First-principles data

YGe [Pnma]
functional: HSEsol
calculated band gap E$_{g}$: 0.0 eV
measured: YGe (Cmcm): band gap = 0 eV (metallic, no gap)

PtNi$_{2}$ [I4$_{1}$/amd]
functional: PBEsol+SOC
DOS within ~0.4 eV of E$_{F}$: 1.550 states/eV per atom
largest atomic spin magnetic moment: 0.638 μB
largest single-atom μ$_{orb}$ (magnitude): 0.086 μB

β-indium(II) selenide
functional: RS-DDH
calculated largest energy gap near the Fermi level: 1.320 eV
calculated HOMO-LUMO gap: 1.320 eV
measured: band gap = 1.34 eV (as the energy of the lowest free exciton, at 17 K, by optical absorption, on a single crystal)

Li2AcBS4 [I-42m], (100) surface, 9.5 Å film
functional: r2SCAN
conduction band minimum below the vacuum level: 3.8 eV

(010) InAl$_{2}$B$_{2}$As$_{5}$ surface [Cm], 3.8 Å thin film
functional: PBEsol
conduction band minimum below the vacuum level: 4.2 eV

Cd$_{2}$HgZnTe$_{4}$ [R3m], point defect $\mathrm{Bi_{Te}}$ (next to 1 Cd and 3 Hg), 1 of 16 replaced
functional: BEEF-vdW
remark: doubtful: the moment doesn't fit the electron count, so bands are partly filled on this k-mesh
cell spin magnetic moment: 0.556 μB
largest atomic spin magnetic moment: 0.113 μB

(11-20) Ba$_{3}$As surface [R-3m], 9.2 Å thin film
functional: PBEsol
calculated band gap E$_{g}$: 0.0 eV

hexagonal tungsten monocarbide, point defect $\mathrm{S_{C}}$, 1 of 18 replaced
functional: PET-MAD-S 1.6 (machine-learned potential)
energy of substitution: 1.4 eV

(110) MnIrCoAl surface [F-43m], 8.3 Å thin film
functional: r2SCAN
DOS within ~0.2 eV of E$_{F}$: 0.604 states/eV per atom
near-E$_{F}$ spin polarization: -1.26 %
largest atomic spin magnetic moment: 3.871 μB

Cu$_{5}$Sb, slab model of the (010) surface, ca. 8 Å thick
functional: HSE06
electron work function: 4.4 eV

IrInO$_{4}$ [P2$_{1}$/c], point defect $\mathrm{N_{O}}$ (next to 2 In and 1 Ir), 1 of 16 replaced
functional: PBEsol
DOS within ~0.4 eV of E$_{F}$: 0.516 states/eV per atom

(11-20) TiMo$_{2}$SiC$_{4}$ surface [P3m1], 5.0 Å thin film
functional: HSE06
calculated band gap E$_{g}$: 0.3 eV